Computed values

* 2H-zinc sulphide: PBEsol+D3 volume 19 Å³/atom; vs expt.: volume = 19.81 Å³/atom (diffraction)
* trinickel silicide [No. 221], at p = 3 GPa: AM05 mean Fermi velocity 1.676 10⁵ m/s
* BeAl2C2 [No. 164]: TPSS mean electron mass 0.37 m_e
* IrCuAl [P3m1]: DFT-PBE (remark: doubtful: it includes the strain energy of another functional's geometry) energy of formation -0.2 eV/atom